Sc3Ti4N7 (R3)
functional: r²SCAN
modulus of rigidity (G): 187 GPa
E: 452 GPa

PbSe (Cmcm)
functional: HSE06, on the structure from rev-vdW-DF2
ε_∞ (HSE06): 14.68
experimental value: PbSe (rock-salt, Fm-3m): electronic permittivity = 25.2

Au3NbTe4 (P-43m), temperature: 300
functional: r2SCAN+rVV10
lattice thermal conductivity along the most conductive direction at room temperature (BTE, r2SCAN): 2.64 W/(m K)
isotropic average of the lattice thermal conductivity tensor at room temperature without isotopic disorder (phonon Boltzmann equation, r2SCAN meta-GGA): 2.65 W/(m K)
four-phonon (4ph) share of scattering among the phonons responsible for heat transport at room temperature from the Peierls–Boltzmann equation in r2SCAN: 22.0 %
κ-weighted median phonon MFP (r2SCAN, BTE, 300 K): 155.8 nm
aa component of the lattice thermal conductivity tensor at room temperature (BTE with r2SCAN force constants): 2.64 W/(m K)
lattice thermal conductivity along the b axis at room temperature (BTE, r2SCAN): 2.64 W/(m K)

GaGeAsTe (R3m), temperature: 300, bands: hse06, carriers: electrons, doping: 19
functional: AMSET without the carriers' screening of phonons (r2SCAN's bands fitted to HSE06's, with spin-orbit coupling)
AMSET-predicted Seebeck coefficient α at room temperature for 10¹⁹ cm⁻³ electron doping: -171 uV/K
n-type PF_max at room temperature calculated with AMSET: 38.3 μW/(cm K²)
AMSET power factor at room temperature and optimal electron doping along the most favourable axis: 44.1 μW/(cm K²)
n-type power factor anisotropy at room temperature (AMSET, best-axis peak over worst-axis value at the same doping): 1.7
peak dimensionless figure of merit for electron carriers at room temperature with an assumed phonon thermal conductivity κ_ph: 0.44

LiYSi (P63/mmc)
functional: GGA-PBEsol
ΔE_f: -0.6 eV per atom

GdTaO3 (Amm2), (010) face
functional: r²SCAN
surface formation energy: 1.7 J/m^2

RuN3Cl2 (C2/m), (001) face
functional: r2SCAN+rVV10
ionization energy: 6.1 eV

Tl2In4Ga4Te19 (P-4), temperature: 600, carriers: electrons, doping: 19
functional: r²SCAN
n-type power factor anisotropy at 600 K (AMSET, best-axis peak over worst-axis value at the same doping): 1.0
peak dimensionless figure of merit for electron carriers at 600 K with an assumed phonon thermal conductivity κ_ph: 0.36
electron deformation potential: 0.6 eV
ε_∞ used in AMSET: 11.7
static dielectric constant ε_s (AMSET input): 25.2
effective phonon energy for polar optical scattering: 11 meV

W4SiO12 (C2/c)
functional: r2SCAN+U
calculated energy gap including spin-orbit interaction: 1.62 eV

WS2 (P63/mmc)
functional: HSE06+D3, of the electrons alone, at long wavelengths
refractive index: 3.298
linear birefringence: 1.116
experimental value: refractive index = 2.44 (layered, uniaxial, at 1550 nm, along c, spectroscopic ellipsometry), size of the birefringence = 1.31 (roughly, optically negative, for light of 1,550 nm, by spectroscopic ellipsometry, on exfoliated multilayer flakes)

Ruddlesden–Popper Sr3V2O7 (I4/mmm)
functional: r²SCAN
remark: the magnetic order is undecided
net magnetization: 0.2 μ_B/atom

Ga2GeO5 (P-1)
functional: r²SCAN
incompressibility: 157 GPa

La3Cu2O6 (I4/mmm)
functional: r2SCAN, for the best-conducting or the mean polarisation
photon energy at which the imaginary part of the interband dielectric function reaches 1 (highest-conductivity polarization or polarization average): 2.30 eV
lowest plasmon energy ħω_p (highest-conductivity or averaged polarization): 1.47 eV

Ta2V4O9 (P-3c1)
functional: r²SCAN
ΔE_f: -2.7 eV per atom

Zn3BeS4 (P63mc), temperature: 300
functional: r²SCAN
lattice thermal conductivity along the most conductive direction at room temperature (BTE, r2SCAN): 19.37 W/(m K)
isotropic average of the lattice thermal conductivity tensor at room temperature without isotopic disorder (phonon Boltzmann equation, r2SCAN meta-GGA): 19.04 W/(m K)
four-phonon (4ph) share of scattering among the phonons responsible for heat transport at room temperature from the Peierls–Boltzmann equation in r2SCAN: 8.6 %
κ-weighted median phonon MFP (r2SCAN, BTE, 300 K): 242.4 nm
aa component of the lattice thermal conductivity tensor at room temperature (BTE with r2SCAN force constants): 17.24 W/(m K)
lattice thermal conductivity along the b axis at room temperature (BTE, r2SCAN): 17.24 W/(m K)

KNbTe2 (P31m)
functional: r2SCAN+rVV10
net magnetization: 0.0 μ_B/atom

Li5Ni2Si2 (P-3m1)
functional: r²SCAN
ΔE_f: -0.3 eV per atom

W4Re2C5 (R3m)
functional: r²SCAN
rms electron velocity at the Fermi level: 4.29 10⁵ m/s
plasma frequency along the a axis: 3.59 eV
ω_p,b: 3.59 eV
ω_p,c: 3.18 eV

Mg6GeSb (P4/nmm)
functional: vdW-DF-cx
density ρ: 2.95 g/cc
formation energy ΔE_cp relative to the most competing phases: 35 meV per atom
DOS(E_F): 0.21 per eV per atom

LaAgTi2O6 (R32)
functional: r2SCANh
high-frequency dielectric constant: 6.03
min. optical phonon freq. (Γ point): -104 cm⁻¹
max. Gamma-point phonon frequency (incl. LO/TO splitting): 834 cm⁻¹

Ag3Ru4Te8SBr (P21)
functional: Meep, on r2SCAN+rVV10 with the gap of HSE06
extinction ratio of the wire grid at 365 nm: 51.0 dB
transmission of the wire grid at 365 nm: 59 %

LiBiSe2 (P41212), (210) face
functional: r2SCAN+rVV10
surface formation energy: 0.4 J/m^2

Ca3Mg6Si5 (P63/m), (11-22) face
functional: r²SCAN
remark: may be polar
surface formation energy: 1.0 J/m^2

ReTcAlB2 (Cmcm), spin-orbit: if heavy
functional: Ziman's formula (on r2SCAN's electron-phonon coupling, with PBEsol's spin-orbit correction)
temperature coefficient of the phonon-limited resistivity at room temperature (r2SCAN, with any spin-orbit correction): 0.384 % per K

KBaCu2Sb2 (P-3m1)
functional: r2SCAN+rVV10
ΔE_f: -0.6 eV per atom

Ba3SrSi8 (P-3m1)
functional: GGA-PBEsol
electron-phonon-coupling-weighted log-average phonon energy: 20.7 meV
λ⟨ω²⟩: 243 meV²

LiCaN (Pna21)
functional: HSE
calculated smallest direct gap: 2.87 eV

Hf3CO4 (Cmcm), temperature: 300
functional: r²SCAN
lattice thermal conductivity along the most conductive direction at room temperature (BTE, r2SCAN): 15.65 W/(m K)
isotropic average of the lattice thermal conductivity tensor at room temperature without isotopic disorder (phonon Boltzmann equation, r2SCAN meta-GGA): 14.36 W/(m K)
four-phonon (4ph) share of scattering among the phonons responsible for heat transport at room temperature from the Peierls–Boltzmann equation in r2SCAN: 6.0 %
κ-weighted median phonon MFP (r2SCAN, BTE, 300 K): 91.6 nm
aa component of the lattice thermal conductivity tensor at room temperature (BTE with r2SCAN force constants): 15.20 W/(m K)
lattice thermal conductivity along the b axis at room temperature (BTE, r2SCAN): 12.06 W/(m K)

TlPdTe (Pnma)
functional: r²SCAN
density ρ: 8.45 g/cc
formation energy ΔE_cp relative to the most competing phases: 71 meV per atom
cohesive energy E_c: 3.12 eV per atom
DOS(E_F): 0.35 per eV per atom

BaIr2Be2 (Fddd)
functional: r²SCAN
net magnetization: 0.0 μ_B/atom

ZrSn2O6 (P42/mnm)
functional: r2SCAN, quasi-harmonic to first order
mean linear thermal expansion coefficient at room temperature from r2SCAN: 3.1 ×10⁻⁶ K⁻¹
average linear thermal expansion coefficient from 300 to 1000 K calculated with r2SCAN: 4.3 ×10⁻⁶ K⁻¹
r2SCAN-calculated mean Grüneisen constant at room temperature: 0.73
thermal pressure coefficient αK_T at room temperature calculated with r²SCAN: 1.84 MPa/K

In6Ga4Te25 (P4/m)
functional: an independent-particle absorption spectrum (r2SCAN+rVV10, shifted to HSE06's gap)
independent-particle birefringence Δn in the long-wavelength limit: 0.722
spread in the absorption edge across light polarizations: 0.36 eV
zero-frequency IPA refractive index n(0): 3.59
high-frequency dielectric constant ε_∞ in the independent-particle approximation: 12.88
theoretical maximum solar cell efficiency for a film 50 nm thick: 16.9 %
calculated optical absorption edge minus bandgap: 0.12 eV